Computed values

formula  symmetry  system  method  remark  result  experiment
SrZrCu₂  No. 123  -  PET-OMat-S (machine-learned potential)  -  ΔHf 0.0 eV/atom  -
Cd₂Zr₃O₈  No. 12  -2.4% uniaxial strain parallel to [001]  r²SCAN  without LO-TO splitting  highest phonon wavenumber at q = 0 (without LO–TO splitting) 659 cm^-1  -
RuSn2  I4/mcm  -  HSE  -  V/N 19 Å3/atom  volume = 19.37 Å³/atom (diffraction)
TaW₅  No. 164  -  DFT-LDA  -  N(E) within ~0.2 eV of EF 0.366 states/eV per atom  -
NaInSe2  P-3m1  -  HSE  -  computed minimum direct band gap 2.104 eV  -
MgHgS2  Pmn21  -  LDA+SOC  -  V/N 23 Å3/atom  -
LaIrGa₅  No. 123  -  GAM  without LO-TO splitting  highest phonon wavenumber at q = 0 (without LO–TO splitting) 228 cm^-1  -
CoSnF₆  No. 148  -  r²SCAN  -  maximum local spin moment 2.708 Bohr magnetons  -
ThCr2Si2-type LaCo2P2  I4/mmm  at 6 GPa  MN15-L  -  N(E) within ~0.2 eV of EF 0.445 states/eV per atom; near-EF spin polarization 6.86 %; maximum local spin moment 1.012 Bohr magnetons  LaCo2P2 (I4/mmm) at ambient pressure: ordered moment = 0.46 μB (single crystal, for Co, 2 K, spontaneous magnetisation per Co)
NiAu₄Cu  No. 123  -  HSE  -  computed Eg 0.0 eV  -
NiCo2SiGe  P-6m2  -  HSE  -  N(E) within ~0.2 eV of EF 0.402 states/eV per atom; Voigt–Reuss–Hill shear modulus 74.76 GPa; polycrystalline Young's modulus (Hill) 200.0 GPa; second-order elastic constant C11 309.6 GPa; second-order elastic constant C12 226.5 GPa; second-order elastic constant C13 99.94 GPa  -
NiAs-type magnesium sulphide  No. 194  -  r2SCAN+D4  -  V/N 17 Å3/atom  MgS (Fm-3m): volume = 17.61 Å³/atom (diffraction)